Computed values

AgAl3 intermetallic (C2/m, monoclinic)
functional: EAM (force field)
volume per atom: 17 Å³ per atom

CaSnO3 (R-3)
functional: PBEsol
volume per atom: 13 Å³ per atom
experimental value: volume = 13.29 Å³/atom (diffraction)

C1 N2 Nb1 Zr2 (Imm2, orthorhombic)
functional: PBEsol
volume per atom: 12 Å³ per atom

palladium nickel germanide PdNiGe2 (Pmn21, orthorhombic)
functional: r2SCAN
volume per atom: 15 Å³ per atom